Computed values

Q: What does HSE06@PBE give for SiO₂ (space group I4/mmm) (-3% uniaxial strain along [100], other dimensions held)?
A: The computed smallest valence-to-conduction band gap at the same k-point is 7.197 eV.
Experiment gives unstrained SiO2 (P42/mnm) an optical gap of 8.75 eV (single crystal, 290 K, optical absorption threshold).